Simulation summary

formula; symmetry; case; lab value; functional; remark; computed smallest direct gap [eV]
Al4P2AsSb; Pmm2; +3% uniaxial strain along [001]; -; PBE0@PBE; -; 1.968
α-quartz BeF2; P3121; -0.75% biaxial strain in the (0001) plane; -; r2SCAN; -; 9.452
GeC3; P-4m2; -; -; GW (G0W0 from PBE); -; 2.328
CsAgO; I4/mmm, No. 139; initial structure: I4/m; -; PBE; -; 1.434
InGaN₂; P3m1, No. 156; under uniaxial strain of +1% in the [0001] direction; In0.5Ga0.5N (alloy, wurtzite, P63mc): band gap 1.75 eV (film, 295 K, optical absorption); GW (G0W0 from PBE); -; 0.706
CuPt-type InGaP₂; -; +0.75% equibiaxial strain in (0001); unstrained Ga0.5In0.5P (CuPt-ordered, R3m): band gap 1.85 eV (298 K, ordered alloy, smallest gap observed); HSE06@PBE; -; 1.166
Na2LiClBr2; P3m1; -3% biaxial strain in the (0001) plane, other dimensions held; -; GLLB-SC; -; 7.948
W4SeTe7; Pm; -; -; optB88-vdW; -; 0.760
rocksalt sodium chloride; Fm3̄m, No. 225; -; band gap 8.75 eV (at an uncertain temperature); HSE06@PBE; -; 6.477
barium disulfide (BaS₂); C2/c, No. 15; +1% equibiaxial strain in (001); -; WC; -; 1.367
ideal β-cristobalite silica; -; -; SiO2 (P42/mnm): optical gap 8.75 eV (single crystal, 290 K, optical absorption threshold); PBE; -; 6.120
Ge2STe; Pm; -0.8% biaxial strain in the (001) plane; -; PBE; doubtful: the gap is so narrow that the bands may be crossed or inverted; 0.158